r2SCAN+U shifted to the HSE06 gap predicts that vanadium(IV) oxide (C2/c) has a long-wavelength index of refraction of 2.41, a high-frequency dielectric constant ε∞ of 5.82, a refractive index at a wavelength of 589 nm of 2.64, a zero-frequency electronic birefringence Δn(0) of 0.123, a birefringence at 589 nm of 0.196 and a direct optical absorption onset E_onset at 1 μm⁻¹ of 2.48 eV. Experimentally, VO2 (P21/c) has a refractive index of 2.59 and an electronic permittivity of 12 (295 K, infrared micro-transmission).
r2SCAN+U+rVV10 shifted to the HSE06 gap predicts that MnAl₂I₄Br₄ (C2/m) has a long-wavelength index of refraction of 1.94, a high-frequency dielectric constant ε∞ of 3.76, a refractive index at a wavelength of 589 nm of 1.99, a zero-frequency electronic birefringence Δn(0) of 0.076, a birefringence at 589 nm of 0.087 and an Abbe number of 25.